Benchmark for C12H6Li2O4 (P21/c)

Volume: calculated: r2SCAN+rVV10 9.32 Å³/atom | expt.: 9.82 Å³/atom (298 K, diffraction)